| Formula | Symmetry | observed | Method | Remark | Calculated band-gap energy [eV] |
|---|---|---|---|---|---|
| hexagonal Sm$_2$NiAs$_2$ | P6$_3$/mmc, hexagonal | - | r²SCAN | 4f levels left out | 0.0 |
| cubic BaSnO$_3$ | Pm-3m, cubic | band gap = 2.99 eV (cubic perovskite, single crystal, 300 K, optical absorption) | an optimally tuned hybrid with spin-orbit coupling | - | 3.3 |
| CuPt-ordered GaAlAs$_2$ | - | - | evGW0 | - | 2.0 |
| cubic In$_4$GeSe$_4$ | Pa-3, cubic | - | r²SCAN | - | 1.1 |